First-principles data

CHGNet 0.3.0 (machine-learned potential) gives the scandium lanthanum iron oxide ScLa2FeO6 [R-3] (remark: not the ground state) a V/N of 13.0 Å^3/atom.
DFT-PBEsol predicts that ordered Mg0.5Zn0.5Sn0.5Ge0.5O3 [R3] has a V/N of 10.6 Å^3/atom.
PET-OMat-S+D3(BJ) (machine-learned potential) predicts that the rubidium potassium selenide RbKSe3 [Cm] has a V/N of 31.3 Å^3/atom.
MACE-MPA-0 (machine-learned potential) gives N-phase NaNbO3 a V/N of 12.6 Å^3/atom. When it is measured, the volume is 11.93 Å³/atom (84 K, diffraction).
DFT-PBE gives ordered Hf0.25Ti0.75O2 [Cmmm] a V/N of 11.2 Å^3/atom.
DFT-PBE gives intermetallic ScHfRu2 [P4/mmm] a V/N of 16.8 Å^3/atom.
MACE-MPA-0 (machine-learned potential) predicts that ordered Ge0.5Si0.5O2 [C2] has a V/N of 16.5 Å^3/atom.
DFT-PBE gives Nb2SiC [P4/mmm] a V/N of 14.2 Å^3/atom.
PBE+D3(BJ) gives Bi2SSeTe [R3m] a V/N of 28.7 Å^3/atom.
MACE-MPA-0 (machine-learned potential) gives ordered Ti0.5Zr0.5O2 [P4/nbm] a V/N of 10.9 Å^3/atom.
SevenNet-0+D3(BJ) (machine-learned potential) predicts that GaB5N5As [P1] has a V/N of 12.4 Å^3/atom.
DFT-PBEsol gives the lanthanum chromium tungsten oxide La4CrWO12 [Amm2] a V/N of 15.9 Å^3/atom.
DFT-r2SCAN predicts that the scandium aluminum indium nitride Sc4AlInN6 [Cmmm] has a V/N of 11.2 Å^3/atom.
PBE+D3(BJ) predicts that the bismuth selenide Bi3Se4 [R-3m] has a V/N of 28.3 Å^3/atom. Experimentally, Bi3Se4 (R-3m) has a volume of 29.67 Å³/atom (diffraction).
MACE-MPA-0 (machine-learned potential) predicts that In2Ga3AlAsP5 [Cm] has a V/N of 23.2 Å^3/atom.
SevenNet-l3i5 (machine-learned potential) gives ordered Hf0.5Zr0.5Si0.5Ge0.5O4 [I-4m2] a V/N of 11.6 Å^3/atom.